We ran GGA-PBEsol on the CWZr(11-20) surface (space group P3m1) (d<sub>slab</sub> = 4.7 Å) and found that its E<sub>vac</sub> − E<sub>F</sub> is 3.4 eV. When a neutral selenium vacancy (V<sub>Se</sub>) in Hg<sub>4</sub>SeTe<sub>3</sub> (space group P-43m) (relative to the pure elements, supercell of 32 atoms) is calculated with GGA-PBEsol, the E<sub>form</sub> is 1.4 eV. When the GeO<sub>4</sub>Si(110) surface (space group C222<sub>1</sub>) (d<sub>slab</sub> = 10.2 Å) is calculated with GGA-PBE (remark: doubtful: a label or description may not fit the structure that was computed), the ionization energy is 8.4 eV. When the neutral tantalum self-interstitial (Ta<sub>i</sub>) in C<sub>4</sub>NbSi<sub>2</sub>Ta (space group P3m1) (relative to the pure elements, supercell of 32 atoms) is calculated with GGA-PBEsol, the E<sub>form</sub> is 1.4 eV. We ran GGA-PBEsol on a neutral thorium antisite on the cobalt site (Th<sub>Co</sub>) in CoSi<sub>3</sub>Th (space group I4mm) (supercell of 25 atoms) and found that its N(E) within ~0.4 eV of E<sub>F</sub> is 0.557 states/eV per atom. When a 2D sheet of HSi<sub>3</sub>Sn (Cl substituted for the outermost H atoms) is calculated with GGA-PBEsol, the electron affinity is 5.1 eV. We ran PBE+D3(BJ) on a sheet of InGaS2 (space group P-3m1) (1 layer) (remark: doubtful) and found that its electron affinity is 4.2 eV. We ran GGA-PBEsol on the LaO(110) surface (space group Fm-3m) (d<sub>slab</sub> = 10.8 Å) and found that its N(E) within ~0.2 eV of E<sub>F</sub> is 0.587 states/eV per atom. When a neutral niobium antisite on the antimony site (Nb<sub>Sb</sub>) in Li<sub>2</sub>NbO<sub>6</sub>Sb (space group R-3) (relative to the pure elements, supercell of 40 atoms) is calculated with LDA (remark: doubtful: it includes the strain energy of another functional's geometry), the E<sub>form</sub> is -4.5 eV. We ran GGA-PBE on CaCdC2O6 (space group P21/c) and found that its enthalpy of formation is -1.8 eV atom⁻¹. We ran LDA on Al<sub>2</sub>GaLuO<sub>6</sub> (space group R3) and found that its enthalpy of formation is -3.2 eV atom⁻¹. We ran r2SCAN+rVV10 on PtSSe<sub>5</sub>Sn<sub>2</sub> (space group Cm) and found that its enthalpy of formation is -0.5 eV atom⁻¹. We ran GGA-PBE on AlGaInLuO<sub>6</sub> (space group Cm) and found that its density is 6.752 g/cm³, its average distance from each atom to its closest neighbor is 1.941 angstrom, its a is 12.08 angstrom, its cell parameter along the b axis is 3.262 angstrom, its cell length c is 6.061 angstrom and its β (conventional cell) is 96.72 °. We ran PBE+D3(BJ) on the (10-11) surface of akimotoite (MgSiO3) (space group R-3) (8.0 Å film) and found that its surface energy σ is 2.2 J m⁻². We ran LDA on the CoFeNiPt(110) surface (space group P4mm) (d<sub>slab</sub> = 3.7 Å) (remark: doubtful) and found that its N(E) within ~0.2 eV of E<sub>F</sub> is 1.164 states/eV per atom and its maximum local spin moment is 2.833 μ_B. We ran SCAN on the (110) surface of zinc-blende BP (space group F-43m) (9.6 Å film) (remark: doubtful: it includes the strain energy of another functional's geometry) and found that its surface energy σ is 2.1 J m⁻². When substitutional zirconium on the scandium site (Zr<sub>Sc</sub>) in In<sub>3</sub>N<sub>4</sub>Sc (space group Pm-3m) (1-in-4 replacement) is calculated with GGA-PBEsol, the substitution energy E<sub>sub</sub> is 0.8 eV. We ran GGA-PBE on the CGe<sub>4</sub>Si<sub>3</sub>(11-20) surface (space group P3m1) (d<sub>slab</sub> = 9.5 Å) and found that its average distance from each atom to its closest neighbor is 2.237 angstrom, its film thickness (nucleus to nucleus) is 8.555 angstrom and its closest atom–atom distance is 1.883 angstrom. We ran HSE06@PBE on CdI2-type HfS<sub>2</sub> and found that its theoretical bandgap is 1.8 eV. Experiment gives HfS2 (P-3m1) a band gap of 2.06 eV (20 K, transmittance and thermoreflectance). When substitutional platinum on the copper site (Pt<sub>Cu</sub>) in Au<sub>3</sub>Cu (space group Pm-3m) (1-in-8 replacement) is calculated with GGA-PBEsol, the a is 3.983 angstrom, the average distance from the dopant site to its 12 nearest neighbors is 2.848 angstrom and the change in average atomic volume is 0.676 %. We ran GGA-PBE on C<sub>3</sub>NTi<sub>4</sub> (space group R-3m) and found that its N(E) within ~0.4 eV of E<sub>F</sub> is 0.217 states/eV per atom. When a neutral silicon vacancy (V<sub>Si</sub>) in fluorite-type NiSi<sub>2</sub> (Si-rich case, periodic cell with 24 atoms) is calculated with SCAN (remark: doubtful: it includes the strain energy of another functional's geometry), the E<sub>form</sub> is 0.7 eV. When the (111) surface of antifluorite Mg2Ge (space group Fm-3m) (11.0 Å film) is calculated with PW91, the electron affinity is 2.8 eV. When the BiMn(10-10) surface (space group P6<sub>3</sub>/mmc) (d<sub>slab</sub> = 7.3 Å) is calculated with PET-OMat-S (machine-learned potential), the surface energy σ is 0.6 J m⁻². When the (100) surface of W2MoSi6 (space group C2/m) (11.8 Å film) is calculated with rev-vdW-DF2, the N(E) within ~0.2 eV of E<sub>F</sub> is 0.326 states/eV per atom. We ran GGA-PBEsol on the GeNiPdSi(110) surface (space group Pmm2) (d<sub>slab</sub> = 4.7 Å) and found that its N(E) within ~0.2 eV of E<sub>F</sub> is 0.337 states/eV per atom. When substitutional indium on the aluminum site (In<sub>Al</sub>) in AlCoO<sub>3</sub> (space group R-3) (1-in-8 replacement) is calculated with r²SCAN, the theoretical largest spacing between adjacent energy levels near the Fermi level is 2.006 eV and the theoretical E<sub>gap</sub> (HOMO-LUMO) is 2.006 eV. We ran GGA-PBE on the AlAs<sub>2</sub>Ga<sub>2</sub>Sb(11-20) surface (space group P3m1) (d<sub>slab</sub> = 4.2 Å) and found that its surface energy σ is 0.4 J m⁻². When a (110)-oriented film of S<sub>4</sub>SnTi (film thickness ~8 Å, plane indexed on the ordered lattice) is calculated with HSE, the electron affinity is 5.2 eV. We ran GGA-PBEsol on a (110)-oriented film of AgNi (~8 Å thick) and found that its total magnetic moment per atom is 0.2 Bohr magnetons per atom. We ran r2SCAN+rVV10 on a 2D sheet of ClINi (space group R3m) (1L nanosheet) and found that its maximum local spin moment is 1.463 μ_B. We ran r²SCAN on substitutional palladium on the rhodium site (Pd<sub>Rh</sub>) in GaLi<sub>2</sub>Rh (space group F-43m) (1-in-8 replacement) and found that its N(E) within ~0.4 eV of E<sub>F</sub> is 0.326 states/eV per atom.